Simulation summary

## triclinic Pt1 S3 Se1 Te1 (space group P1)
rVV10 results
bulk modulus: 33 GPa

## triclinic Al2 Ge1 Ni4 Si5 (space group P1)
HSE06 results
energy of formation: -0.43 eV per atom

## tetragonal As3 B1 Ga2 (space group I-4m2), V(Ga)⁰ defect, 54-atom cell, from the pure elements
LDA results
remark: doubtful: it includes the strain energy of another functional's geometry
defect formation energy: 2.18 eV

## Sr4N2HBr (space group R-3m), S substituting for N, 1 in 8
r2SCAN results
remark: doubtful
net spin moment of the cell: 0.182 μB
largest spin moment on one atom: 0.009 μB

## triclinic In1 Se3 (space group P1), two-dimensional (2D) nanosheet, 1 layer
r2SCAN+D3(BJ) results
calculated band gap: 1.21 eV

## hexagonal trinickel nitride (space group P6₃22), Sn(Ni) defect, 1 in 18
r2SCAN+rVV10 results
density of states within about 0.4 eV of the Fermi level: 0.526 states/eV per atom

## orthorhombic Cl1 O3 Se1 Tm1 (010) (space group Pnma), 6.9 Å film
HISS results
net moment: 0.33 μB per atom

## monoclinic elemental iodine (space group C2), V(I)⁰ defect (site 3 of 4), 24-atom cell, from the pure elements
HSE06+D3(BJ) results
remark: doubtful: it includes the strain energy of another functional's geometry
defect formation energy: 1.12 eV

## skutterudite SrPt₄Ge₁₂, Al(Ge) defect, 1 in 24
PBEsol results
density of states within about 0.4 eV of the Fermi level: 0.472 states/eV per atom

## tetragonal Ga1 In3 N4 (space group P-4m2), B(Ga) defect, 1 in 8
HSE12s results
calculated widest gap near the Fermi level: 1.040 eV
calculated gap between filled and empty levels: 1.040 eV

## half-Heusler TmNiSb
r2SCAN results
density of states within about 0.2 eV of the Fermi level: 2.906 states/eV per atom
mean Fermi velocity: 0.465 10⁵ m/s
spin polarisation near the Fermi level: -93.76 %
largest spin moment on one atom: 1.708 μB

## monoclinic Cu5 Ni1 (100) (space group C2/m), 11.3 Å film
LDA results
density of states within about 0.2 eV of the Fermi level: 0.467 states/eV per atom

## monoclinic silicon ditelluride (space group C2/c), In(Si) defect, 1 in 12
PET-MAD-S 1.6+D3(BJ) (machine-learned potential) results
substitution energy: -0.22 eV

## Fe5Pt2Pd2Ni (space group P4mm)
PBEsol results
net moment: 1.62 μB per atom

## tetragonal Ag4 Al2 La1 (space group I4/mmm)
MS-B86bl results
remark: doubtful: it includes the strain energy of another functional's geometry
energy of formation: -0.33 eV per atom

## triclinic Ir2 Rh1 S8 (space group P-1)
LDA results
density of states within about 0.4 eV of the Fermi level: 0.348 states/eV per atom

## tetragonal Cu1 Pt2 W1 (110) (space group P4/mmm), 5.9 Å film
LDA results
remark: doubtful: it includes the strain energy of another functional's geometry
surface energy: 2.90 J/m²

## Sc5AlN6 (space group P-3m1), neutral N vacancy (site 3 of 3), 48-atom cell, from the pure elements
HSE06 results
remark: doubtful: it includes the strain energy of another functional's geometry
defect formation energy: 3.97 eV

## tetragonal Ca1 Mg3 Sr2 (space group P4/mmm)
PBEsol results
energy of formation: -0.07 eV per atom

## tetragonal gallium sesquiselenide (space group I4₁md)
r2SCAN results
volume: 28.1 Å³ per atom
observed: Ga2Se3 (Cc): volume 24.56 Å³/atom (diffraction)

## BaCaS2 (space group P63/mmc), (11-20) surface, 10.4 Å film
r2SCAN results
calculated band gap: 2.50 eV

## tetragonal magnesium dicarbide (space group P4₂/mnm), Re(Mg) defect, 1 in 16
HSE06 results
calculated widest gap near the Fermi level: 1.960 eV
calculated gap between filled and empty levels: 1.960 eV
net spin moment of the cell: 1 μB

## tetragonal Ag6 Ga1 Sn1 (space group P4/mmm), Pd(Ag) defect (next to 8 Ag and 4 Ga), 1 in 24
r2SCAN results
density of states within about 0.4 eV of the Fermi level: 0.298 states/eV per atom

## SnGeTe3 (space group Ima2), (010) surface, 12.6 Å film
HSE06 results
remark: doubtful: it includes the strain energy of another functional's geometry
surface energy: 0.07 J/m²